Calculated properties

When tetragonal MnCrCaP$_{2}$ (I$\bar{4}$m2, tetragonal) is calculated with PBEsol, the incompressibility is 105 GPa.

In the lab, In2S3 (beta, I41/amd) shows a highest zone-centre phonon of 368 cm⁻¹ (300 K, Raman). When In2S3 (R-3c) is calculated with PBEsol (remark: without LO-TO splitting), the maximum zone-center phonon frequency (no LO-TO splitting) is 334 cm⁻¹.